Simulation summary

Within r2SCAN, hafnon (hafnium silicate) is found to have a unit-cell parameter a of 6.556 Å and a c-axis length of 5.966 Å. In experiments on it, a = 6.571, c = 5.972 Å (zircon-type tetragonal, ceramic, 300 K, X-ray diffraction).
K$_{Sr}$ (8-fold site) in Sr$_3$SiO$_5$ (tristrontium silicate) [I4/mcm, #140] (1/12 substitution) was studied in HSE06 (remark: doubtful: it includes the strain energy of another functional's geometry), where its substitution energy equals 4.61 eV.
Neutral C$_{N}$ in C$_2$NY$_6$ [C2/m, #12] (36-site supercell) was studied in r2SCAN+SOC, where its density of electronic states g(E) within roughly 0.4 eV on either side of the Fermi level equals 0.691 states/eV per atom.
Within PBEsol, a film, in (110) orientation, of BaInO$_5$Ta (slab thickness of about 11 Å, indexed in the ordered cell, Ba atoms nearest the surface replaced with Ra) is found to have an EA of 2.60 eV.
The (11-20) surface of Ti2NSb [P63/mmc] (8.0 Å film) was studied in PET-OMAD-S (machine-learned potential), where its γ$_{surf}$ equals 1.47 J m⁻².
CrHf$_2$Ir [P4/mmm, #123] was studied in HSE06, where its density of electronic states g(E) within roughly 0.4 eV on either side of the Fermi level equals 0.404 states/eV per atom, its spin polarization near the Fermi level equals -61.67 %, its isotropic shear modulus μ (Hill approximation) equals 87.84 GPa, its Young's modulus (Voigt–Reuss–Hill average) equals 223.5 GPa, its single-crystal elastic constant C11 equals 244.2 GPa and its single-crystal elastic constant C12 equals 127.2 GPa.
Within HISS, the (010) surface of Y6CuSe3S2 [C2/m] (5.9 Å film) is found to have a WF of 2.62 eV.
Within r2SCAN, Ge substituting for Cu in L12 PdCu3 [Pm-3m] (1 in 24) is found to have a substitution energy of -0.71 eV.